pyrochlore O<sub>7</sub>Sc<sub>2</sub>Si<sub>2</sub> (space group Fd-3m, cubic) by r²SCAN => volume 9.1 Å³ per atom [experiment: O7Sc2Si2 (C2/m): volume 11.47 Å³/atom (diffraction)]